We ran HSE06@PBE on AuBr (No. 141) and found that its calculated smallest direct gap is 2.641 eV.
We ran r2SCAN+rVV10 on Cd3PBrI2 (Pm) (-0.75% uniaxial strain along [010]) and found that its calculated smallest direct gap is 1.615 eV.
We ran PBEsol on MgZnO2 (R3m) (at 6 GPa) and found that its calculated smallest direct gap is 1.732 eV. When MgZnO2 (alloy, P63mc) is measured, the band gap is 4.5 eV (film).
When tetragonal AgCuAl₂Te₄ (I-4) (+3% biaxial strain in the (100) plane) is calculated with HSE06, the calculated smallest direct gap is 1.838 eV.